Formula	Space group	Case	experimental value	Functional	Remark	Result
ZnGa2GeAs4	I-42m, #121	-	-	HSE06+D3	-	volume per atom 21.9 Å³ per atom
ZnRh2O4 (zinc rhodium oxide)	Fd-3m, #227	-	-	r²SCAN	-	formation energy per atom -1.15 eV atom⁻¹
InGaSe3	C2/m, #12	-	-	r2SCAN+rVV10	-	total magnetic moment per atom 0.00 Bohr magnetons per atom
BaAgTiSbO6	F-43m	-	-	r²SCAN	-	crystallographic density D_x 6.80 g/cm^3; decomposition energy (negative if stable) 89 meV atom⁻¹; cohesive energy 5.14 eV atom⁻¹
B8 magnesium telluride	-	-	-	HSE06	-	highest zone-centre vibrational wavenumber from HSE06, excluding the LO shift 309 cm-1; maximum IR mode intensity calculated with HSE06 646 km/mol per formula unit; HSE06 total integrated infrared absorption intensity per unit volume 18.77 km/mol per Å³; HSE06-calculated ratio of the strongest infrared line's strength to the summed strength of all lines 66 %; HSE06 frequency of the most intense IR mode 179 cm-1
SbSiSe3	P-31m, #162	-	-	Meep, on r2SCAN with the gap of HSE06	-	WGP ER (λ = 365 nm) 46.6 dB; wire grid polarizer transmission (365 nm) 60 %
Cs2LiTaO4	Pm-3n, #223	-	-	PBE0	-	calculated direct band gap 4.37 eV; crystallographic density D_x 4.05 g/cm^3; decomposition energy (negative if stable) 188 meV atom⁻¹
In5Te6	C2/m	-	-	r2SCAN+rVV10	-	volume per atom 30.4 Å³ per atom
Be4TeO7	F-43m, #216	-	volume = 9.06 Å³/atom (diffraction)	r²SCAN	-	volume per atom 9.1 Å³ per atom
TiTaO4	Cmm2, #35	-	-	r²SCAN	the magnetic order is undecided	largest atomic magnetic moment 0.53 Bohr magnetons; net magnetization 0.10 T; magnitude of the spin polarization at the Fermi level 78 %; lowest energy among non-FM spin configurations, referenced to FM 0.0 meV per magnetic atom
Co2H	P-3m1, #164	-	-	r²SCAN	-	total magnetic moment per atom 1.12 Bohr magnetons per atom
Li4Cu2NbVS8	P-4m2, #115	-	-	HSE06	-	calculated band gap E_g 2.62 eV
Cs4AgCdSnSb	Cm, #8	-	-	r2SCAN+rVV10	-	bulk modulus B 15 GPa
Lu2SnS5	Imm2, #44	temperature: 300	-	Boltzmann equation in r2SCAN	-	isotropic average of the lattice thermal conductivity tensor at room temperature (Boltzmann transport, r2SCAN meta-GGA) 4.80 W/(m·K); κ_lat along the lowest-conductivity axis (T = 300 K, r²SCAN) 2.31 W/(m·K); κ_ph anisotropy (most conductive over least conductive direction) at room temperature in r2SCAN 3.4; mean fractional phonon linewidth ⟨Γ/ω⟩ at room temperature from r²SCAN 1.7 %; r2SCAN BTE coherent share of κ_lat at room temperature 2.03 %
ScTaRu2	Fm-3m, #225	-	-	r²SCAN	-	bulk modulus B 220 GPa
Te3Se3	R3, #146	-	-	r²SCAN	-	volume per atom 32.7 Å³ per atom